First-principles data

With PBE+U, we obtain for CaEuHg in Pnma an average volume per atom of 34.4 Å³/atom.
With PBE, we obtain for rhombohedral ordered Ta0.5Nb0.5C in R-3m (+2.25% uniaxial strain along [0001]) an average volume per atom of 11.3 Å³/atom.
Calculations on monoclinic ordered W0.75Mo0.25 in P2/m with revTPSS yield an average volume per atom of 15.8 Å³/atom.
With PET-MAD-S 1.6 (machine-learned potential), we obtain for alpha-Si3N4 an average volume per atom of 10.4 Å³/atom. In experiments on it, the volume is 10.49 Å³/atom (diffraction).
With SevenNet-0 (machine-learned potential), we obtain for monoclinic ordered GeSe0.5Te0.5 in Cm (+0.75% uniaxial strain along [010]) an average volume per atom of 26.8 Å³/atom.
Calculations on MnBi in P63/mmc (no spin) with PBE yield an average volume per atom of 19.6 Å³/atom. In experiments on MnBi (P63/mmc), the volume is 24.50 Å³/atom (diffraction).
Calculations on monoclinic NiPt3GeSi3 in Pm with PBEsol yield an average volume per atom of 14.5 Å³/atom.
With RPBE, we obtain for orthorhombic WHfO5 in Pmn21 an average volume per atom of 14.9 Å³/atom.